Computed values

Crystal  Space group  System  experimental value  Method  Remark  Result
zinc-blende AlAs  F-43m  on the r2SCAN structure  refractive index 2.97 (at 900 nm)  HSE06  on the structure from r²SCAN, of the electrons alone, at long wavelengths  refractive index 2.86; birefringence 0.000
CsCl-type TlCl  -  cell and ions relaxed in r2SCAN+rVV10  smallest direct gap 3.41 eV (CsCl structure, 4.2 K, X6+ to X6-)  GLLB-SC  -  computed least direct gap 3.71 eV
MnSn₂  #140  -  formation enthalpy -0.0947 eV/atom (tetragonal, 298 K)  MS2  -  formation energy -0.1 eV/atom
LiV₃O₈  #11  -  -  PBE+U  the highest polar mode's  TO phonon at Γ 1011 cm⁻¹
Na₂Ti₆O₁₃  #12  -  -  vdW-DF-cx  -  lattice constant a 15.094 Å; lattice constant b 3.738 Å; lattice constant c 9.178 Å; cell angle β 98.94 degrees
In  #139  -  volume 25.49 Å³/atom (diffraction)  r2SCAN  -  volume 26 Å³/atom
CsCl-type CsAu  Pm-3m  -  -  vdW-DF-cx  -  formation energy -0.3 eV/atom
ScCl₃  #148  -  formation enthalpy -925.1 kJ/mol (298 K)  r²SCAN+D4  -  formation energy -2.5 eV/atom
Nb3Au  Pm-3n  -  -  r²SCAN+D4  -  spin moment of Nb 0.13 μB
cubic Sc2O3  Ia-3  -  bulk modulus 189 GPa (powder, equation of state)  PBEsol, Reuss's bound at 300 K, on the crystal relaxed again in that  -  bulk modulus 172 GPa
wurtzite CdSe  #186  -  zone-centre TO phonon 170 cm⁻¹ (wurtzite, E1)  r²SCAN+D3  the highest polar mode's  TO phonon at Γ 170 cm⁻¹
Ruddlesden-Popper Sr2TiO4  I4/mmm  on the r2SCAN structure  band gap 3.5 eV (powder, UV-Vis against BaSO4)  r²SCAN with independent particles and HSE06's gap, where absorption reaches 1 per μm  by direct transitions alone, 0.32 eV above the indirect gap  computed optical gap 3.84 eV
zinc-blende GaSb  F-43m  -  C44 43.2 GPa (cubic)  r2SCAN  -  elastic constant C33 86.4 GPa; elastic constant C44 43.7 GPa; elastic constant C66 43.7 GPa
NaCl-type PrAs  -  -  volume 26.96 Å³/atom (diffraction)  r²SCAN+D3  -  volume 28 Å³/atom
cubic BAs  -  -  zone-centre LO phonon 714 cm⁻¹ (zinc blende, Raman scattering)  r²SCAN+D4  -  highest phonon at Γ with LO-TO splitting 708 cm⁻¹; LO phonon at Γ 708 cm⁻¹
SrGa2O4  P21/c  -  -  r²SCANh  -  electronic permittivity 3.06
chalcopyrite CuInSe₂  -  -  a = 5.782, c = 11.564 Å (chalcopyrite)  BEEF-vdW  -  lattice constant a 5.925 Å; lattice constant c 11.923 Å
cubic Rb₂TeI₆  -  -  -  LDA  -  formation energy -0.8 eV/atom
K₃Ta₂AsSe₁₁  #9  -  -  RPBE  it relaxed far from the starting structure  formation energy -0.7 eV/atom
orthorhombic Cr₃C₂  -  -  volume 9.02 Å³/atom (diffraction)  AM05  -  volume 8 Å³/atom
zircon-type YAsO₄  -  -  -  r2SCAN  -  cohesive energy 5.68 eV per atom
PtPb  #194  -  volume 21.49 Å³/atom (diffraction)  revPBE+D3  -  volume 22 Å³/atom
CrB-type PrNi  -  -  formation enthalpy -56.2 kJ/mol (CrB type)  LDA  -  formation energy -0.3 eV/atom
LaFe₄Sb₁₂  #204  -  -  PBEsol  -  net magnetic moment 0.1 μB/atom
Bi₂O₂Se  #139  at the r2SCAN geometry  -  PBE0  -  computed least direct gap 2.76 eV
ZnAs  #61  -  band gap 0.9 eV (diffuse reflectance)  B3LYP  -  computed band gap 1.1 eV
TlAsS₂  #14  -  -  SCAN  -  formation energy -0.3 eV/atom
skutterudite CoAs₃  -  -  -  r²SCAN+D3  without LO-TO splitting  highest zone-center phonon frequency 329 cm-1
Zn₃As₂  #137  -  formation enthalpy -136 kJ/mol  r²SCAN+D4  -  formation energy -0.2 eV/atom
rock-salt YSb  -  cell and ions relaxed in r2SCAN+rVV10  bulk modulus 58 GPa  RPA  -  bulk modulus 74 GPa
trigonal Se  -  -  electronic permittivity 7.7 (trigonal, in the basal plane)  HSE06  -  electronic permittivity 5.34
rutile ZnF₂  -  -  formation enthalpy -764.4 kJ/mol (298 K, fluorine bomb calorimetry)  LAK  -  formation energy -2.8 eV/atom